Simulation summary

hexagonal Sc₂TaZn₆ intermetallic (P6/mmm) by PBEsol → N(E) within ~0.2 eV of E_F 0.556 states/eV per atom, G_VRH 69.58 GPa, VRH Young's modulus 172.4 GPa, C11 225.0 GPa, C12 56.29 GPa, C13 71.50 GPa
tetragonal copper thallium aluminum selenide (Cu₂TlAlSe₄) (I-42m) by PBEsol → G_VRH 22.87 GPa, VRH Young's modulus 61.26 GPa, C11 81.98 GPa, C12 53.45 GPa, C13 54.95 GPa, C33 81.40 GPa
tetragonal potassium mercury tin selenide (K₂HgSnSe₄) (I-42m), +3% (001) biaxial strain, out-of-plane dimension fixed by HSE06 → lowest zone-center optical phonon frequency (negative if imaginary) 36.87 cm⁻¹
cubic MgPtPdAl intermetallic (F-43m) by HSE06 → C44 75.59 GPa, ν_H 0.395
AlGeP (Cm) by HSE06 → computed bandgap 1.2 eV
tetragonal platinum gallium silicide (PtGaSi) (P4/nmm) by PBEsol → electrical resistivity at 300 K 16 μΩ-cm
hexagonal praseodymium gold germanide (PrAuGe) (P6₃mc) by HSEsol → N(E) within ~0.2 eV of E_F 0.154 states/eV per atom, degree of spin polarisation around E_F 77.32 %, maximum atom-resolved spin moment 2.006 Bohr magnetons
orthorhombic In₂GaPAs₂ (Imm2) by mTASK → orientationally averaged effective hole mass (harmonic average) 0.151 m_e
InSb-IV (Cmcm), +2.4% uniaxial strain along [001], other dimensions held by PBEsol (remark: doubtful) → elastic strain energy 3.603 meV/atom
B27 iron monoboride by HSE06 (remark: doubtful) → V/N 9 Å3/atom; vs measured: volume 8.23 Å³/atom (300 K, diffraction)
tetragonal Zr₂InSn intermetallic (P4/mmm) by r2SCAN+SOC → V/N 22 Å3/atom
monoclinic ordered HgTeSe₁.₅S₀.₅ (Cm), (001) plane strained biaxially by +1.5% by r2SCAN+D3(BJ) → V/N 27 Å3/atom
tetragonal beryllium oxide (I4/m) by GW (G₀W₀@HSE06) → computed minimum vertical band gap 9.724 eV; vs measured: BeO (P63mc): band gap 10.5 eV (300 K, average over anisotropy)
Sr2LuFeO6 (Fm-3m) by WC (remark: not the ground state) → computed bandgap 0.2 eV
trigonal vanadium zirconium platinum sulfide (VZrPtS₆) (P3m1), constrained to the HfZrPtS₆ lattice by HSEsol → computed bandgap 0.0 eV
tetragonal ordered Sn₀.₁₂₅Ge₀.₇₅Si₀.₁₂₅ (I-4), +3% (001) biaxial strain, out-of-plane dimension fixed by GFN1-xTB (tight binding) → lowest zone-center optical phonon frequency (negative if imaginary) 67.57 cm⁻¹
rhombohedral nickel platinum arsenide (Ni₃PtAs₈) (R-3) by r²SCAN → N(E) within ~0.4 eV of E_F 0.212 states/eV per atom, ΔE_mix vs. Pa-3 PtAs₂ and Pa-3 NiAs₂ 11.36 meV/atom
AlGa3N2PAs (Cm) by HSE06 → formation enthalpy -0.3 eV/atom
CaMg5Sb4 (P-3m1) by PET-MAD-S 1.6 (machine-learned potential) (remark: without LO-TO splitting) → highest optical phonon frequency at Γ 253 cm⁻¹
triclinic ordered Ba₂GeSe₀.₅S₃.₅ (P1), constrained to the Ba₄Si₂SeS₇ lattice by r²SCAN → average nearest-neighbour interatomic distance 2.481 Å, ⟨d_NN⟩ (Ge site, 4-fold coordination) 2.225 Å
orthorhombic La₂Y₂O₄TeSe (Amm2), (001) plane strained biaxially by -1% by PBEsol → static dielectric constant ε_0 24
monoclinic barium cobalt oxide (Ba₃CoO₆) (C2/m), constrained to the Ba₃IrO₆ lattice by MACE-MPA-0 (machine-learned potential) (remark: without LO-TO splitting) → highest optical phonon frequency at Γ 499 cm⁻¹
orthorhombic NbRuIrCo intermetallic (Pmmm), (001) plane strained biaxially by +1.6% by PBEsol → lowest zone-center optical phonon frequency (negative if imaginary) 138.4 cm⁻¹
orthorhombic Al₂Ga₂NAs₃ (Pmm2) by r²SCAN → formation enthalpy -0.4 eV/atom